DFT results

Mg3Be2Se3Te2 (space group R3m), at 4 GPa | r2SCAN | a: 3.774 Å | unit cell dimension c: 46.88 Å | ρ: 5.023 g/cm3 | mean nearest-neighbor separation: 2.630 Å | mean Mg-site bond distance (CN = 6): 2.759 Å
HgZnSi2O6 (space group P3m1) | B3LYP | calculated smallest valence-to-conduction band gap at the same k-point: 1.480 eV | median ħω of optical transitions: 9.076 eV
BaPd4O8 (space group R-3m), keeping the BaNi4O8 lattice | r2SCAN | mean nearest-neighbor separation: 2.019 Å | mean Pd-site bond distance (CN = 6): 2.020 Å
Mo3V2 (space group P4/mmm) | PBEsol | cell volume per atom: 14.3 Å^3/atom
K2Ti4O9 (space group C2/m), uniaxial [010] strain of +1.2% | DD-RSH-CAM | calculated band-gap energy: 6.58 eV [experimental value: unstrained K2Ti4O9 (C2/m): band gap 3.54 eV (optical absorption edge)]
Ni6Mn5Fe (space group C2/m) | PBEsol (remark: doubtful) | magnetic moment per atom: 0.77 μB per atom
Co2MnGa (space group P4/mmm), P4/mmm order with 67% unlike pairs | PET-OMat-S (machine-learned potential) | K0: 179 GPa
Ba3Co2O6 (space group I4/mmm) | LDA | average DOS within approximately ±0.4 eV of the Fermi level: 0.743 states/eV per atom | degree of spin polarisation around EF: -51.21 % | largest atomic spin magnetic moment: 2.106 μ_B